compound, space group, case, method, remark, result, lab value
NiO, "R-3m, no. 166", -1.2% biaxial strain in the (11-20) plane, PBEsol, -, largest atomic spin magnetic moment 1.256 μB; strain energy Es 2.630 meV/atom; mean in-plane stress (negative in compression) -3.758 GPa, "unstrained NiO (rhombohedral, R-3m): ordered moment = 2 μB (for Ni, neutron diffraction)"
CuCrTiSe4, "Ima2, no. 46", -, PBE, -, largest atomic spin magnetic moment 2.801 μB, -
Rb3GdF6, Fm-3m, -, PBE+U, -, largest atomic spin magnetic moment 6.830 μB, -
huntite-type LaFe3B4O12, -, +0.75% biaxial strain in the (0001) plane, HSE06, not the ground state, largest atomic spin magnetic moment 4.285 μB, -
Sr3CrO5, "I4/mcm, no. 140", -, PBE+U, -, largest atomic spin magnetic moment 1.930 μB, -
Ni3MoF12, "I4/mmm, no. 139", -, PBE+U, -, largest atomic spin magnetic moment 1.850 μB, -
Li2ScCoF7, "Imma, no. 74", -, r²SCAN, -, largest atomic spin magnetic moment 2.730 μB, -
Ca5MnAl4Ge5, "P3m1, no. 156", -, PBE, -, largest atomic spin magnetic moment 3.550 μB, -
Zr2MnSi4, "Cmcm, no. 63", -, PBE, -, largest atomic spin magnetic moment 2.050 μB, -
HfVTi2O8, "Cmm2, no. 35", +1% biaxial strain in the (100) plane, optB86b-vdW, -, largest atomic spin magnetic moment 0.903 μB, -
Rb2CrMnF10, "Pmc21, no. 26", -, r²SCAN, -, largest atomic spin magnetic moment 2.790 μB, -
GdRh2Ni8Si2, P4/nmm, -, PBE+U, -, largest atomic spin magnetic moment 6.890 μB, -
BaSrRu2O6, "Imm2, no. 44", +1% biaxial strain in the (001) plane, HSE06, -, largest atomic spin magnetic moment 1.120 μB, -
Hf2TiVO8, Cm, -2.25% uniaxial strain along [001], LDA+U, -, largest atomic spin magnetic moment 1.027 μB, -
Eu3CrC3, P63/m, -, PBE+U, -, largest atomic spin magnetic moment 6.640 μB, -
KNaNiF4, "Fmm2, no. 42", -, r²SCAN, -, largest atomic spin magnetic moment 1.703 μB, -
Fe2VF9, "P-3m1, no. 164", -, PBE+U, -, largest atomic spin magnetic moment 4.430 μB, -
MgCr2Te4, "Fd-3m, no. 227", at 5 GPa, AM05, -, largest atomic spin magnetic moment 2.988 μB, -
PbFe2TiO6, "R3, no. 146", +0.5% biaxial strain in the (0001) plane, PBEsol, -, largest atomic spin magnetic moment 3.640 μB; strain energy Es 0.370 meV/atom; mean in-plane stress (negative in compression) 1.436 GPa, -
Li3Fe2SnO6, "P-1, no. 2", -, r²SCAN, -, largest atomic spin magnetic moment 3.870 μB, -
CdMnSSe, "Cm, no. 8", +1.2% shear strain between [010] and [001], r²SCAN, -, largest atomic spin magnetic moment 4.303 μB, -
Li2Fe2SeO6, C2/m, -, PBE+U, -, largest atomic spin magnetic moment 4.250 μB, -
Sr2TiRuO6, "I4/m, no. 87", -, HSE06, -, largest atomic spin magnetic moment 1.185 μB, -
LiLaVO4, "P4/nmm, no. 129", spins ferromagnetic, HSE06, -, largest atomic spin magnetic moment 0.742 μB, -
Sc2MnSe4, "Fd-3m, no. 227", "-4.5% uniaxial strain along [001], other dimensions held", r²SCAN, -, largest atomic spin magnetic moment 4.290 μB, "unstrained Sc2MnSe4 (Fd-3m): ordered moment = 3.57 μB (for Mn, 1.25 K, neutron powder diffraction)"
Cd2MnO4, "Fmmm, no. 69", -, LDA, -, largest atomic spin magnetic moment 2.599 μB, -
ScMn3ZnO8, "P63mc, no. 186", -, r²SCAN, -, largest atomic spin magnetic moment 3.260 μB, -
BaNiSn4, "Pnma, no. 62", -, PBE, -, largest atomic spin magnetic moment 0.000 μB, -
Ca2PbV2O8, "R3m, no. 160", -, r²SCAN, -, largest atomic spin magnetic moment 0.000 μB, -
CrNiSe2, "P-3m1, no. 164", +0.8% uniaxial strain along [1-100], HSEsol, -, largest atomic spin magnetic moment 3.202 μB, -
Na4FeGaO5, Cmcm, -, r²SCAN, -, largest atomic spin magnetic moment 4.020 μB, -
NiBr2, -, "sheet, +2% uniaxial strain in its plane, at right angles to a shortest lattice vector", HSE06, -, largest atomic spin magnetic moment 1.523 μB, -